Computed values

When In5N3P2 (R-3m) is calculated with HSE06, the volume is 15 Å³ per atom.

We ran r2SCAN+D4 on silver aluminium sulfide (Pna2_1) (at a pressure of 4 GPa) and found that its volume is 20 Å³ per atom. Experiment gives AgAlS2 (P3m1) at ambient pressure a volume of 18.14 Å³/atom (diffraction).

When Ti4IrRh (P4/mmm) is calculated with MACE-MPA-0 (machine-learned potential), the volume is 15 Å³ per atom.

We ran HSE06 on AgHg2InTe2Se2 (Fmm2) and found that its volume is 32 Å³ per atom.

We ran LAK on ZrInAl2 (P4/mmm) and found that its volume is 19 Å³ per atom.

When Lu4InGaN6 (P2/m) is calculated with PBEsol, the volume is 12 Å³ per atom.

We ran HSE06 on Na2TlPSe4 (I-42m) and found that its volume is 29 Å³ per atom.

We ran TPSS on TiRuV2N4 (P3m1) and found that its volume is 11 Å³ per atom.

We ran r2SCAN-L on TiPt5P (P4/mmm) and found that its volume is 16 Å³ per atom.

We ran HSE06 on LiHfRhSi (F-43m) and found that its volume is 14 Å³ per atom.

When LaZr5Al4 (P4/mmm) is calculated with r2SCAN, the volume is 21 Å³ per atom.

When AlPbTe3 (P-31m) is calculated with r2SCAN+rVV10, the volume is 32 Å³ per atom.